Computed values

Calculations on SnBi2Se (space group R-3m) with r²SCAN+rVV10 yield a magnetic moment per atom of 0.00 μ_B/atom.

With r²SCAN, we obtain for the (111) surface of ZrZn2In (space group P4/mmm) an E_surf of 1.46 J/m^2.

With HSE06+D3, we obtain for PtGeSe (space group Pca21) a volume per atom of 17.6 Å³/atom. As measured, it has a volume of 18.24 Å³/atom (diffraction).

Calculations on MgBe4Te5 (space group P3m1) with G0W0 with spin-orbit coupling yield a calculated VBM–CBM gap of 2.76 eV.

Calculations on MgCd2TeSe2 (space group Cmc21) with r²SCAN+rVV10 yield a magnetic moment per atom of 0.00 μ_B/atom.

With HSE06 with spin-orbit coupling, we obtain for NaBi3Se5 (space group C2/m) an E_g,dir − E_g (HSE06+SOC) of 0.03 eV and a HSE06 energy gap without minus with spin-orbit interaction of 0.72 eV.

Calculations on ZrPtGa (space group P-62c) with r²SCAN yield an enthalpy of formation of -1.08 eV atom⁻¹.

With HSE06, we obtain for Zn4SeS3 (space group P-43m) a calculated VBM–CBM gap of 3.03 eV.